Simulation summary

We ran GFN1-xTB (tight binding) on B1 indium(III) arsenide (+1.6% [110] uniaxial strain) and found that its cell volume per atom is 19.5 Å³/atom. Experimentally, unstrained InAs (F-43m) has a volume of 27.79 Å³/atom (diffraction).
We ran SevenNet-0 (machine-learned potential) on ZrGe (zirconium monogermanide) (Fm-3m) and found that its cell volume per atom is 20.9 Å³/atom.
When GeSi₅N₈ (Pm) (-1% (010) biaxial strain) is calculated with PBEsol, the cell volume per atom is 10.6 Å³/atom.
We ran PET-OMat-S (machine-learned potential) on TaTiCo₆Al₄ (Pmm2) (-1.5% (001) biaxial strain) and found that its cell volume per atom is 12.3 Å³/atom.
When In₂PAs (P3m1) (+3% (0001) biaxial strain) is calculated with r2SCAN, the cell volume per atom is 28.3 Å³/atom.
We ran PET-OMat-S (machine-learned potential) on LaIrGe (I41md) (-1.6% uniaxial strain along [001]) and found that its cell volume per atom is 23.0 Å³/atom.
We ran r2SCAN on CoPt2NiGe4 (Pm) and found that its cell volume per atom is 14.7 Å³/atom.
We ran PBEsol on covellite copper monosulfide and found that its cell volume per atom is 16.4 Å³/atom. In experiments on it, the volume is 17.01 Å³/atom (diffraction).
We ran r2SCAN on WSiC₂ (P-4m2) and found that its cell volume per atom is 11.8 Å³/atom.
When NbW₂MoS₈ (Pmm2) is calculated with LDA, the cell volume per atom is 17.1 Å³/atom.
When Ta₂NbC₃ (Immm) is calculated with PBE, the cell volume per atom is 11.3 Å³/atom.
We ran revTPSS on MgIn (P4/mmm) (+1% (110) biaxial strain) and found that its cell volume per atom is 22.7 Å³/atom. Measurements on unstrained MgIn (P4/mmm) find a volume of 23.03 Å³/atom (diffraction).
We ran PET-OMat-S (machine-learned potential) on LiPtIn₂ (Fm-3m) and found that its cell volume per atom is 18.0 Å³/atom.
We ran PBEsol on Ag2Ga2SeS3 (P1) (-1.2% biaxial strain in the (001) plane) and found that its cell volume per atom is 21.4 Å³/atom.
When ZrTa₃Nb₄N₈ (P3m1) (-1% (0001) biaxial strain) is calculated with PET-MAD-S 1.6 (machine-learned potential), the cell volume per atom is 10.6 Å³/atom.
We ran PET-OMat-S (machine-learned potential) on delafossite copper indium oxide (R-3m) (+1% (10-10) biaxial strain) and found that its cell volume per atom is 14.4 Å³/atom. Measurements on unstrained CuInO2 (R-3m) find a volume of 13.60 Å³/atom (diffraction).
We ran PBE on Pr₄CoCd (F-43m) and found that its cell volume per atom is 28.6 Å³/atom.
When IrCuAl₄ (P4/mmm) is calculated with SevenNet-l3i5 (machine-learned potential), the cell volume per atom is 17.0 Å³/atom.
We ran PBE on NaNi₃C (P6/mmm) and found that its cell volume per atom is 11.4 Å³/atom.
We ran PBEsol on ilmenite-type zinc metagermanate (R-3) (4.5 GPa) and found that its cell volume per atom is 9.7 Å³/atom.
We ran PBE on In₃Ga₂As₅ (Cm) and found that its cell volume per atom is 27.1 Å³/atom.
When β′-AgZn (Pm-3m) is calculated with LDA, the cell volume per atom is 14.6 Å³/atom. As measured, it has a volume of 15.72 Å³/atom (diffraction).
When InAlN₂ (P3m1) is calculated with PBE+rVV10L, the cell volume per atom is 13.2 Å³/atom.
When SnSi₃O₈ (P-4m2) is calculated with PBEsol, the cell volume per atom is 19.5 Å³/atom.
When In₂GaAlO₆ (Cm) is calculated with LDA, the cell volume per atom is 11.3 Å³/atom.
We ran MACE-MPA-0+D3(BJ) (machine-learned potential) on Hf₃GeO₈ (Cm) and found that its cell volume per atom is 13.7 Å³/atom.
When GaAlN2 (Pmc21) is calculated with PBE+D3, the cell volume per atom is 11.0 Å³/atom.
When GaAl₅As₆ (Pmm2) (-1.5% (001) biaxial strain) is calculated with PBE, the cell volume per atom is 23.2 Å³/atom.
When Ge₂TeSe (R3m) (-3% (0001) biaxial strain) is calculated with PBEsol, the cell volume per atom is 23.3 Å³/atom.
We ran PBE on WC-type zirconium monotelluride (-0.75% (0001) biaxial strain) and found that its cell volume per atom is 23.9 Å³/atom. In experiments on unstrained ZrTe (P-6m2), the volume is 23.68 Å³/atom (diffraction).
When Pt₂Pd₂GeSi₃ (Pm) is calculated with PET-OMat-S (machine-learned potential), the cell volume per atom is 15.6 Å³/atom.
When Li5V2F13 (C2/m) is calculated with PBE+U, the cell volume per atom is 10.6 Å³/atom.